Calculated properties

RhLa2I2 in R-3m by r²SCAN+D3 => volume 35 Å³/atom
Th3IrPt2Al3 in P-62m by r2SCAN => density 11.84 g/cc, energy relative to competing phases -8 meV atom⁻¹, atomisation energy per atom 6.35 eV per atom, electronic DOS g(E_F) 0.65 per eV per atom
Cd2F in P-3m1 by HSE06 => density 7.31 g/cc, energy relative to competing phases 256 meV atom⁻¹
rutile MnF2 in P42/mnm by r2SCAN => density 3.96 g/cc, energy relative to competing phases -248 meV atom⁻¹, atomisation energy per atom 4.55 eV per atom; vs observed: density 3980 kg/m³ (tetragonal, 298 K), cohesive energy 4.44 eV per atom (heats of formation)
MnSr4O5 in P-1 by r²SCAN+U => formation enthalpy -2.8 eV per atom
marcasite-type RuSb2 by HSE06 => theoretical direct band gap 0.92 eV; vs observed: smallest direct gap 0.79 eV (orthorhombic marcasite-type, single crystal, along c, infrared reflectivity)
MnLiO2 in Imma by r²SCAN+U => current spin polarization along the optimal direction 0.0 %, largest altermagnetic band splitting 0.00 eV, average AM spin splitting 0.000 eV, energy gain of the most stable altermagnetic configuration over the lowest non-altermagnetic one -42.1 meV per magnetic atom
Al2Ni2La in P-3m1 by r2SCAN => density 5.41 g/cc, energy relative to competing phases 311 meV atom⁻¹, atomisation energy per atom 4.36 eV per atom, electronic DOS g(E_F) 0.74 per eV per atom
WTa3C4 in I4/mmm, ion: Cu, by: interstitial by the learned potential PET-MAD (on structures that it relaxed and DFT didn't) => migration energy of interstitial copper from a machine-learned potential 2.25 eV
NbCrCl6 in C2 by r²SCAN+U+rVV10 (remark: the magnetic order is undecided) => net magnetization 0.6 Bohr magnetons per atom
ReSrO3 in R-3c by r²SCAN linear response, mean field => T_N^MFA (linear response) 1405 K
Hg3Fe2Se2 in I4/mmm by r2SCAN => density 7.94 g/cc, energy relative to competing phases 30 meV atom⁻¹, atomisation energy per atom 2.46 eV per atom
HgCdAsBr in P2/m by r²SCAN+rVV10 => volume 29 Å³/atom
Cu2As2O7 in C2/c by r2SCAN => formation enthalpy -1.1 eV per atom
KBr in Pm-3m by DD-RSH-CAM with spin-orbit coupling => theoretical electronic band gap 7.2 eV; vs observed: KBr (phase not stated): band gap 7.4 eV (from Wannier series limit, n=1 and 2 lines, optical exciton series)
HfHgSe2 in R-3m by r²SCAN+rVV10 => formation enthalpy -1.1 eV per atom